Ta4WC2N3 [Cm], point defect V(Ta)^0 (next to 4 C and 2 N), relative to the pure elements, supercell of 30 atoms
functional: DFT-PBEsol
formation energy: 5.53 eV

Y4PdZn2Al, slab model of the (10-10) surface, ~7 Å slab cut parallel to {211} of the cubic parent structure, with Sn occupying the outermost Al sites
functional: SG4
calculated E_gap: 0.00 eV

NpO2 [Fm-3m], Y substituting for Np, 1 in 8
functional: B3PW91
remark: doubtful
calculated largest gap near EF: 1.594 eV
calculated E_gap (HOMO-LUMO): 0.000 eV
experiment: NpO2 (Fm-3m): band gap 2.85 eV (film, 295 K, optical absorption)

Mn3Ir2Se8 [C2/m]
functional: HISS
remark: not the ground state
electronic DOS in a window of about ±0.4 eV centered on the Fermi energy: 0.149 states/eV per atom
spin polarization near EF: 97.79 %
maximum spin magnetic moment on a single atom: 4.689 μB

Hf2CrN3 [I4/mmm]
functional: HSEsol
maximum spin magnetic moment on a single atom: 2.990 μB

K2BF6 [Cm], (010) surface, 10.4 Å film
functional: hybrid DFT (HSE06)
remark: doubtful: it includes the strain energy of another functional's geometry
surface energy σ: 0.05 J m-2

CaIn2SnBi2 (110) [Pmc2_1], thickness t = 8.6 Å
functional: N12
remark: doubtful
electronic DOS in a window of about ±0.2 eV centered on the Fermi energy: 0.205 states/eV per atom

Fe5Co2 [R-3m]
functional: MACE-MPA-0 (machine-learned potential)
bulk modulus B0: 215 GPa